Calculations on TiN with PBE yield an atomic volume of 10 A^3/atom. In experiments on it, the volume is 9.49 Å³/atom (diffraction). Calculations on CoNi2Si6 [Immm] (-0.8% biaxial strain in the (001) plane) with MACE-MPA-0 (machine-learned potential) yield an atomic volume of 13 A^3/atom. Calculations on cubic Fe3Sn [Fm-3m] with MACE-MPA-0 (machine-learned potential) yield an atomic volume of 14 A^3/atom. In the lab, Fe3Sn (P63/mmc) shows a volume of 13.98 Å³/atom (diffraction). With SCAN, we obtain for HfSiO4 [Cmmm] an atomic volume of 10 A^3/atom. Experiment gives HfSiO4 (I41/amd) a volume of 10.73 Å³/atom (diffraction). Calculations on cubic TeSe [F-43m] with PBEsol yield an atomic volume of 36 A^3/atom. Calculations on rhombohedral Ga4TeSe2S [R3m] (uniaxial strain ∥ [11-20]: -2.25%) with PBE+D3(BJ) yield an atomic volume of 25 A^3/atom. With PBE, we obtain for cubic Cu3HgC [Pm-3m] (under biaxial strain of +1.2% in the (001) plane) an atomic volume of 13 A^3/atom. With PBEsol, we obtain for MgZnSn2O6 [R3] an atomic volume of 11 A^3/atom. Calculations on MoWS4 [P-6m2] (-1% biaxial strain in the (0001) plane) with PET-MAD-S 1.6+D3(BJ) (machine-learned potential) yield an atomic volume of 18 A^3/atom. Calculations on LaYTa2O8 [P2] (-2% biaxial strain in the (010) plane) with PBEsol yield an atomic volume of 13 A^3/atom. With PET-OMAD-S (machine-learned potential), we obtain for As [Pm-3m] an atomic volume of 20 A^3/atom. Experiment gives As (R-3m) a volume of 21.52 Å³/atom (299 K, diffraction). With PET-MAD-S 1.6 (machine-learned potential), we obtain for monoclinic Cs2PNO6 [Pm] (under biaxial strain of +2% in the (100) plane) (remark: doubtful: it relaxed to a cell whose proportions differ from the given one's by over 8%) an atomic volume of 22 A^3/atom. With r2SCAN, we obtain for tetragonal CaZn3O4 [I-42m] (uniaxial strain ∥ [100]: -0.5%) an atomic volume of 13 A^3/atom. Calculations on SnGeSi2O8 [Pm] with rigid-ion Morse (force field) yield an atomic volume of 9 A^3/atom. Calculations on orthorhombic Sr2BiTaO6 [Pmm2] with rVV10 yield an atomic volume of 17 A^3/atom. Calculations on orthorhombic SnPbGe2 [Pmm2] with PBEsol yield an atomic volume of 30 A^3/atom. With PET-OMat-S (machine-learned potential), we obtain for TaNb3VN5 [Cm] (-1.2% biaxial strain in the (001) plane) an atomic volume of 10 A^3/atom. Calculations on hexagonal NbP [P-6m2] with PET-OMAD-S (machine-learned potential) yield an atomic volume of 16 A^3/atom. With PBEsol, we obtain for Rh [Fm-3m] an atomic volume of 14 A^3/atom. Experiment gives it a volume of 13.75 Å³/atom (diffraction). With MACE-MPA-0 (machine-learned potential), we obtain for orthorhombic NaAlSTe [Pmm2] an atomic volume of 29 A^3/atom. With PBEsol, we obtain for cubic Sr2ZnMoO6 (at 2 gigapascals) (remark: doubtful) an atomic volume of 12 A^3/atom. Experiment gives Sr2ZnMoO6 (I4/m) at ambient pressure a volume of 12.46 Å³/atom (diffraction). Calculations on monoclinic Sn2PbSi5 [Pm] with SevenNet-0 (machine-learned potential) yield an atomic volume of 27 A^3/atom. Calculations on monoclinic Al2PAs [Cm] (under biaxial strain of -1.6% in the (001) plane) with PET-OMat-S (machine-learned potential) yield an atomic volume of 22 A^3/atom. With GFN1-xTB (tight binding), we obtain for trigonal SiC [P3m1] (under biaxial strain of +3% in the (10-10) plane) an atomic volume of 12 A^3/atom. As measured, unstrained SiC (R3m) has a volume of 10.35 Å³/atom (diffraction). With optB88-vdW, we obtain for NbAs [I41md] an atomic volume of 18 A^3/atom. In the lab, it shows a volume of 17.39 Å³/atom (diffraction). Calculations on rhombohedral KBe2BO3F2 [R32] (at 10 gigapascals) with PBEsol yield an atomic volume of 9 A^3/atom. When KBe2BO3F2 (R32) at ambient pressure is measured, the volume is 11.78 Å³/atom (diffraction). With MACE-MPA-0 (machine-learned potential), we obtain for tetragonal TaVSe5 [I4mm] (at 1.5 gigapascals) an atomic volume of 36 A^3/atom. With PBE, we obtain for orthorhombic Zr2Si3C2Ge3 [Imm2] an atomic volume of 17 A^3/atom. With PBEsol, we obtain for orthorhombic FeCo3 [Pmmm] an atomic volume of 11 A^3/atom. Calculations on tetragonal ZrSiTe [P4/nmm] (under biaxial strain of -0.5% in the (100) plane) with PET-OMat-S+D3(BJ) (machine-learned potential) yield an atomic volume of 20 A^3/atom. As measured, unstrained ZrSiTe (P4/nmm) has a volume of 21.66 Å³/atom (295 K, diffraction). With PET-MAD-S 1.6 (machine-learned potential), we obtain for In4B4As3Sb5 [Pmm2] an atomic volume of 23 A^3/atom. Calculations on trigonal Li2AgHF2 [P-3m1] (under biaxial strain of +3% in the (0001) plane) with PBEsol yield an atomic volume of 10 A^3/atom.